compound & symmetry & system & observed & theory & calculated band-gap energy [eV] \\
\hline
InZnHf$_{2}$ & No. 123 & (1 1 0) surface plane, 6.4 Å film & - & HISS & 0.00 \\
CoPdZrSi2 & F222 & - & - & HSE06 hybrid DFT & 0.00 \\
Ir$_{3}$Y & No. 12 & (1 0 0) surface plane, 4.3 Å film & bulk Ir3Y (R-3m): band gap 0 eV (a metal, no gap) & HSE06 hybrid DFT & 0.00 \\
RuW$_{4}$Ta$_{5}$ & - & (110) film, about 9 Å thick, with Cu for the outermost Ru & - & HSEsol & 0.00 \\
Sn$_{2}$Nb & No. 140 & - & Sn2Nb (Fddd): band gap 0 eV (a metal, no gap) & HSEsol & 0.00 \\
PdNiPt$_{2}$S$_{8}$ & No. 2 & - & - & HSE06+D3(BJ) & 0.00 \\
PtCo$_{2}$Mo & No. 119 & (1 0 0) surface plane, 5.5 Å film & - & r2SCAN meta-GGA & 0.00 \\
Na2CN2 & C2/m & - & - & DFT (PBEsol) & 3.12 \\
AlSc$_{3}$As$_{4}$S$_{16}$ & No. 82 & - & - & HSE06 hybrid DFT & 2.40 \\
Ga5N2Sb3 & Cm & - & - & HSE06 hybrid DFT & 0.00 \\
In$_{12}$PtPdCa$_{2}$ & No. 139 & - & - & optPBE-vdW & 0.00 \\
SnAgBaNaSe$_{4}$ & No. 82 & (1 0 0) surface plane, 3.7 Å film & - & HSE06 hybrid DFT & 2.75 \\